When Bi3SbTe6 in No. 160 (-3% biaxial strain in the (0001) plane) is calculated with PET-MAD-S 1.6+D3(BJ) (machine-learned potential), the V/N is 33.4 Å^3/atom.

When KF in Fm-3m (-1% uniaxial strain along [001]) is calculated with PBE+D3(BJ), the V/N is 19.0 Å^3/atom. Measurements on unstrained KF (Fm-3m) find a volume of 19.11 Å³/atom (diffraction).

We ran DFT (LDA) on WTiO4 in Cmmm (+1.5% uniaxial strain along [001]) and found that its V/N is 10.5 Å^3/atom.

We ran DFT-PBEsol on cadmium zinc oxide (CdZnO2) in No. 8 (-1% biaxial strain in the (001) plane) and found that its V/N is 13.8 Å^3/atom.

We ran RPBE on scandium indium nitride (Sc3InN4) in No. 123 and found that its V/N is 12.2 Å^3/atom.

We ran DFT-r2SCAN on lanthanum silver indium antimonide (La2AgInSb4) in No. 115 (at 3 GPa) and found that its V/N is 26.8 Å^3/atom.

When rutile niobium(IV) oxide in No. 136 is calculated with DFT-PBE, the V/N is 12.0 Å^3/atom. When NbO2 (I41/a) is measured, the volume is 11.72 Å³/atom (diffraction).

When Cu3Au-type PdCu3 is calculated with SevenNet-l3i5 (machine-learned potential), the V/N is 12.8 Å^3/atom. As measured, PdCu3 (Pm-3m) has a volume of 12.56 Å³/atom (diffraction).

We ran DFT-PBEsol on Mo2Al intermetallic in No. 139 and found that its V/N is 15.2 Å^3/atom.

We ran DFT-PBE on In2AsSb in No. 156 (+3% uniaxial strain along [0001]) and found that its V/N is 33.3 Å^3/atom.

We ran WC on cadmium mercury zinc sulfide (CdHgZn3S5) in No. 160 (-0.8% biaxial strain in the (0001) plane) and found that its V/N is 21.5 Å^3/atom.

We ran DFT-PBE on lithium manganese chloride (Li2MnCl4) in No. 69 (+1.5% biaxial strain in the (001) plane) and found that its V/N is 20.1 Å^3/atom.